## magnesium zinc chloride (Mg₂ZnCl₆) (space group C2/m), -1% biaxial strain parallel to (001)
PBE+D3(BJ) results
remark: without LO-TO splitting
highest zone-center phonon: 336 cm-1

## 2H-WSe₂, -1.6% biaxial strain parallel to (0001)
PBE+D3(BJ) results
remark: without LO-TO splitting
highest zone-center phonon: 309 cm-1
lab value: unstrained WSe2 (P63/mmc): highest zone-centre phonon = 310 cm⁻¹ (resonant Raman scattering)

## NaAlSi (space group P4/nmm)
GGA-PBEsol results
remark: without LO-TO splitting
highest zone-center phonon: 400 cm-1

## lutetium chromium oxide (LuCrO₃) (space group Pnma)
PET-OMat-S+D3(BJ) (machine-learned potential) results
remark: not the ground state; without LO-TO splitting
highest zone-center phonon: 672 cm-1

## NbCrCN (space group P3m1)
MACE-MPA-0 (machine-learned potential) results
remark: without LO-TO splitting
highest zone-center phonon: 440 cm-1

## Cd5S2Se2Te (space group I-4m2)
Stillinger-Weber (force field) results
remark: without LO-TO splitting
highest zone-center phonon: 373 cm-1

## sobolevskite (BiPd) (space group P6₃/mmc), cell parameters taken from PdTe
GGA-PBEsol results
remark: without LO-TO splitting
highest zone-center phonon: 200 cm-1

## magnesium lead tin oxide (MgPbSn₂O₆) (space group P4/mmm)
MACE-MPA-0 (machine-learned potential) results
remark: without LO-TO splitting
highest zone-center phonon: 816 cm-1

## yttrium scandium indium nitride (YSc₂InN₄) (space group I4/mmm), under +4.5% shear between [110] and [001]
PET-MAD-S 1.6+D3(BJ) (machine-learned potential) results
remark: without LO-TO splitting
highest zone-center phonon: 539 cm-1

## W₃NbC₂N₂ (space group Pmm2)
PET-OMat-S (machine-learned potential) results
remark: without LO-TO splitting
highest zone-center phonon: 715 cm-1

## InAlPSb (space group Pmm2), on the lattice of GaAlPSb
PET-OMat-S (machine-learned potential) results
remark: without LO-TO splitting
highest zone-center phonon: 423 cm-1

## cubic Li3Bi (space group Fm-3m)
GGA-PBEsol results
remark: without LO-TO splitting
highest zone-center phonon: 323 cm-1

## Ga₂NP (space group Pmn2₁)
PET-OMat-S (machine-learned potential) results
remark: without LO-TO splitting
highest zone-center phonon: 549 cm-1

## magnesium zinc oxide (Mg₃Zn₄O₇) (space group Imm2)
MACE-MPA-0+D3(BJ) (machine-learned potential) results
remark: without LO-TO splitting
highest zone-center phonon: 589 cm-1

## intermetallic AlCo (space group R3̄m)
GGA-PBE results
remark: without LO-TO splitting
highest zone-center phonon: 362 cm-1

## Hg₂AsBr (space group P3m1), cell parameters taken from Cd₂AsBr
MACE-MPA-0 (machine-learned potential) results
remark: without LO-TO splitting
highest zone-center phonon: 186 cm-1